Computed values

DFT-HSE06 predicts that the cesium yttrium zinc telluride CsYZnTe3 (space group Cmcm) has a calculated band-gap energy of 2.18 eV. DFT-PBE gives the yttrium iron boride YFe2B2 (space group Fddd) a site magnetic moment (max.) of 0.12 μ_B, a magnetic polarization J of 0.04 T, a Fermi-level spin polarization magnitude of 33 % and a magnetic energy difference ΔE = E_other − EFM (lowest-energy other order) of 0.0 meV per magnetic atom. As measured, Be(OH)2 (P212121) has a density of 1.9 g/cm³ (298 K) and a cohesive energy of 517.98 kcal/mol (single crystal, atomization enthalpy at 298.15 K). r²SCAN+rVV10 predicts that beryllium dihydroxide (Be(OH)2) (space group I-43m) has a mass density of 1.42 g cm⁻³ and an E_coh of 4.62 eV per atom. DFT-r2SCAN gives ZnPS3 (space group I41) a formation energy from the elements of -0.44 eV per atom. r²SCAN+rVV10 predicts that the cesium silver cadmium telluride CsAgCd2Te3 (space group P42/mmc) has a mass density of 5.51 g cm⁻³, a decomposition energy ΔEd (compound minus competing phases) of 77 meV atom⁻¹ and an E_coh of 2.60 eV per atom. DFT-r2SCAN predicts that the barium chromium telluride BaCr2Te4 (space group P21/m) has a mass density of 5.44 g cm⁻³, a decomposition energy ΔEd (compound minus competing phases) of 28 meV atom⁻¹ and an E_coh of 3.49 eV per atom. r²SCAN+rVV10 predicts that Ca2SbCl (space group I41/amd) has a formation energy from the elements of -1.79 eV per atom. DD-r²SCANH with spin-orbit coupling gives the thallium niobium sulfide Tl3NbS4 (space group I-43m) a lowest direct band-to-band transition energy minus band gap in DD-r2SCANH of 0.31 eV. r²SCAN+U predicts that Ca2Co3O8 (space group P-1) (remark: the magnetic order is undecided) has a site magnetic moment (max.) of 0.91 μ_B, a magnetic polarization J of 0.08 T and a magnetic energy difference ΔE = E_other − EFM (lowest-energy other order) of -4.3 meV per magnetic atom. r²SCAN+rVV10 gives the cesium indium iodide CsInI3 (space group Pm-3m) an atomic volume of 44.0 Å^3/atom. DFT-PBE predicts that the sodium vanadium chloride NaVCl3 (space group P6322) has a site magnetic moment (max.) of 2.27 μ_B, a magnetic polarization J of 0.00 T and a magnetic energy difference ΔE = E_other − EFM (lowest-energy other order) of -198 meV per magnetic atom. r²SCAN+rVV10 gives the cesium zirconium chloride Cs3Zr2Cl9 (space group R-3c) an atomic volume of 29.6 Å^3/atom. r²SCAN+rVV10 gives the thallium gold sulfide TlAuS2 (space group P3121) an incompressibility of 31 GPa. Experimentally, HgIBr (alloy, Cmc21) has a band gap of 2.7 eV (approximate absorption edge from UV-vis diffuse reflectance). r²SCAN+D4 gives mercuric bromoiodide (HgIBr) (space group I41md) a calculated band-gap energy of 2.47 eV. DFT-r2SCAN predicts that the neptunium osmium boride NpOsB4 (space group Pbam) (remark: the magnetic order is undecided) has a total magnetic moment per atom of 0.00 μB/atom. r²SCAN+rVV10 predicts that the europium palladium phosphide Eu2Pd6P3 (space group P-62m) has a shear modulus μ of 49 GPa and a Young's modulus (Y) of 130 GPa. DFT-HSE06 gives the titanium rhodium arsenide TiRhAs (space group Pnma) a calculated band-gap energy of 0.00 eV. DFT-r2SCAN predicts that Mn2CoGa (space group R-3m) has a mass density of 7.65 g cm⁻³, an E_coh of 3.64 eV per atom and a density of states at the Fermi level of 0.555 per eV per atom. DFT (LDA) predicts that the lanthanum bismuth arsenide La2BiAs (space group R-3m) (compare: mixture) has a DFT-LDA atomic volume of 30.92 Å^3/atom and a formation energy in the local density approximation of -1.288 eV per atom. DFT-r2SCAN predicts that K3(B2H7)(B12H12) (space group P1) (nonmagnetic calculation) has a mass density of 1.24 g cm⁻³ and an E_coh of 4.07 eV per atom. DFT-r2SCAN gives RbBaGdH6 (space group P-6) a mass density of 4.57 g cm⁻³, a decomposition energy ΔEd (compound minus competing phases) of 17 meV atom⁻¹ and an E_coh of 2.86 eV per atom. DFT-PBE gives cubic Li3Bi (space group Fm-3m) an atomic volume of 19.0 Å^3/atom. HSEsol predicts that the potassium gold arsenide KAu2As (space group R-3m) has a formation energy from the elements of -0.29 eV per atom. the Bethe-Salpeter equation (on r²SCAN's bands) gives β-calcium tetraborate a BSE binding energy of the lowest singlet exciton of 1.397 eV, an energy separation from S1 to the first bright excitonic state of 0.000 meV, an energy difference ΔE between the first non-dark singlet state and the lowest singlet state of 0.000 meV, a total oscillator strength per unit volume of the lowest-energy bright exciton of 0.27 per nm³, a lowest bright exciton oscillator strength for optimally polarised light of 0.8 per nm³ and a singlet–triplet energy gap ΔEST of 38.4 meV. DFT-PBE predicts that Li2Ta2Ir3Al (space group R3m) has a mass density of 13.77 g cm⁻³, a decomposition energy ΔEd (compound minus competing phases) of 26 meV atom⁻¹ and an E_coh of 6.17 eV per atom. DFT (LDA) gives the Li-Er-Rh compound LiErRh2 (space group Fm-3m) (compare: mixture) (remark: 4f levels left out) a DFT-LDA atomic volume of 14.83 Å^3/atom and a formation energy in the local density approximation of -0.541 eV per atom. DFT-r2SCAN gives 211 MAX phase Ti2AlC an atomic volume of 13.9 Å^3/atom. DFT-PBE predicts that the cesium manganese iodide Cs2MnI4 (space group P21/m) has a total magnetic moment per atom of 0.00 μB/atom. a learned potential, on a structure that the potential relaxed and DFT didn't predicts that Ag2MoI6 (space group P1) has a MLIP-relaxed volume (no DFT relaxation) of 36.12 Å^3/atom, a formation energy from a machine-learning potential on its own relaxed structure without DFT relaxation of -0.222 eV per atom and a MLIP energy above competing phases (MLIP-relaxed structure, no DFT relaxation) of 56 meV atom⁻¹. r²SCAN+U+rVV10 predicts that the manganese tantalum fluoride MnTaF8 (space group Cmmm) has a formation energy from the elements of -3.14 eV per atom. DFT-r2SCAN gives the Ce-Ir-Cd compound CeIrCd2 (space group Cmcm) a calculated band-gap energy of 0.00 eV. DFT-HSE06 gives elpasolite Cs2KEuF6 a calculated band-gap energy of 5.30 eV.